r²SCAN run on trigonal Y6Ge3S14 (space group P3) finished: bulk/shear modulus ratio = 2.26, longitudinal acoustic velocity = 4.88 km/s, transverse sound velocity = 2.57 km/s, average sound velocity = 2.88 km/s, Debye temp. = 308 K, minimum lattice thermal conductivity = 0.72 W/(m K)
r²SCAN run on half-Heusler TiPdSn, tin-119 Mössbauer spectra finished: Sn Mössbauer shift δ (w.r.t. CaSnO3 or SnO2) = 1.55 mm/s, quadrupole splitting ΔE_Q of Sn = 0.00 mm/s
r²SCAN run on rhombohedral CaHfZn17 intermetallic (space group R3m) finished: abs. cross section per particle volume (small sphere in water, 400–700 nm) = 9.1 μm²/μm³, abs. cross section per particle volume (small sphere in water, 700–1350 nm) = 3.9 μm²/μm³
r²SCAN run on orthorhombic digold sulfide (space group Cmcm) finished: modulus of elasticity in shear = 11.2 GPa, Young's modulus of elasticity = 31.7 GPa, Poisson coefficient = 0.42, mass density = 9.88 g/cm³, bulk modulus (K) = 62.2 GPa, universal anisotropy index A^U = 12 [measured: Au2S (cubic cuprite-type, Pn-3m): bulk modulus 18.6 GPa (powder, 300 K, diamond-anvil cell synchrotron XRD); Au2S (cubic, Pn-3m): density 11 g/cm³ (298 K)]